In the lab, LiCl (Fm-3m) shows a shear modulus of 19.26 GPa (rock salt, 295 K, Hill average of single-crystal constants, ultrasonic pulse), a Young's modulus of 47.97 GPa (NaCl structure, polycrystal, 298 K, Voigt-Reuss-Hill average of single-crystal constants, from single-crystal elastic constants), a Poisson's ratio of 0.248 (rock salt, 295 K, Hill average of single-crystal constants, ultrasonic pulse), a C11 of 49.27 GPa (B1, single crystal, 298 K, adiabatic) and a C12 of 22.8 GPa (rock-salt, single crystal, 298 K).
Task: estimate the LAK result for rock-salt LiCl [Fm-3m].
Answer: orientation-averaged shear modulus G 22.6 GPa, aggregate Young's modulus 56.0 GPa, Poisson coefficient ν in the isotropic approximation 0.238, C11 57.8 GPa, C12 24.6 GPa and C13 24.6 GPa

Experimentally, GeTe (R3m) has a shear modulus of 23.4 GPa (ultrasonic pulse-echo time of flight), a Young's modulus of 58.5 GPa (rhombohedral, ceramic, 300 K, derived from ultrasonic sound velocities) and a Poisson's ratio of 0.27 (resonant ultrasound spectroscopy at room temperature).
Q: What does SCAN give for alpha-germanium monotelluride [No. 160]?
A: The orientation-averaged shear modulus G is 31.7 GPa, the aggregate Young's modulus is 75.4 GPa, the Poisson coefficient ν in the isotropic approximation is 0.190, the C11 is 104 GPa, the C12 is 16.9 GPa and the C13 is 22.1 GPa.

Experiment gives Cu2Mg (Fd-3m) a shear modulus of 36 GPa (Voigt average from measured stiffnesses), a C11 of 123 GPa and a C12 of 71.7 GPa.
Task: estimate the OFR2 result for Cu2Mg Laves phase.
Answer: orientation-averaged shear modulus G 42.8 GPa, aggregate Young's modulus 113 GPa, Poisson coefficient ν in the isotropic approximation 0.322, C11 150 GPa, C12 83.6 GPa and C13 83.6 GPa

In the lab, LiBr (Fm-3m) shows a shear modulus of 15.06 GPa (rock salt, 295 K, Hill average of single-crystal elastic constants, ultrasonic pulse), a Young's modulus of 37.67 GPa (NaCl structure, polycrystal, 298 K, Voigt-Reuss-Hill average of single-crystal constants, from single-crystal elastic constants), a Poisson's ratio of 0.256 (298 K, isotropic value quoted from compiled elastic data), a C11 of 39.4 GPa (300 K) and a C12 of 18.8 GPa (single crystal, 298 K).
Q: What does LAK give for rock-salt LiBr [Fm-3m]?
A: The orientation-averaged shear modulus G is 17.0 GPa, the aggregate Young's modulus is 42.3 GPa, the Poisson coefficient ν in the isotropic approximation is 0.245, the C11 is 43.4 GPa, the C12 is 19.8 GPa and the C13 is 19.8 GPa.

When Nb (Im-3m) is measured, the shear modulus is 37.5 GPa (bcc, polycrystal, 298 K, commercial purity) and the Young's modulus is 104 GPa (298 K, dynamic impact).
Task: estimate the optB88-vdW result for Nb (niobium metal).
Answer: orientation-averaged shear modulus G 19.7 GPa and aggregate Young's modulus 56.8 GPa

As measured, Y (P63/mmc) has a shear modulus of 26.2 GPa (polycrystal, 298 K), a Young's modulus of 64.8 GPa (hcp), a Poisson's ratio of 0.243 (α), a C11 of 75 GPa and a C12 of 29 GPa.
Task: estimate the optB86b-vdW result for hexagonal close-packed yttrium.
Answer: orientation-averaged shear modulus G 26.4 GPa, aggregate Young's modulus 65.6 GPa, Poisson coefficient ν in the isotropic approximation 0.242, C11 76.5 GPa and C12 24.7 GPa